First-principles data

* B1 yttrium monosulfide: r2SCAN+rVV10, at 300 K with vibrations r2SCAN volume at 300 K including vibrational effects 21.14 Å³ per atom [expt.: volume 20.65 Å³/atom (diffraction)]
* Ti2TaC3 (space group Immm, orthorhombic): r2SCAN, at 300 K with vibrations r2SCAN volume at 300 K including vibrational effects 10.58 Å³ per atom
* chalcopyrite magnesium silicon arsenide: r2SCAN, at 300 K with vibrations r2SCAN volume at 300 K including vibrational effects 23.55 Å³ per atom
* ScAlO3 perovskite (space group Pnma): r2SCAN, at 300 K with vibrations r2SCAN volume at 300 K including vibrational effects 9.40 Å³ per atom [expt.: volume 9.30 Å³/atom (diffraction)]
* MgGaAlO4 (space group P4122, tetragonal): r2SCAN, at 300 K with vibrations r2SCAN volume at 300 K including vibrational effects 9.74 Å³ per atom
* Zr2Mo2C3 (space group C2/m, monoclinic): r2SCAN, at 300 K with vibrations r2SCAN volume at 300 K including vibrational effects 13.25 Å³ per atom
* Ta4Mo3Rh (space group Pmmm, orthorhombic): r2SCAN, at 300 K with vibrations r2SCAN volume at 300 K including vibrational effects 16.52 Å³ per atom
* ScZrN2 (space group P4/mmm, tetragonal): r2SCAN, at 300 K with vibrations r2SCAN volume at 300 K including vibrational effects 11.80 Å³ per atom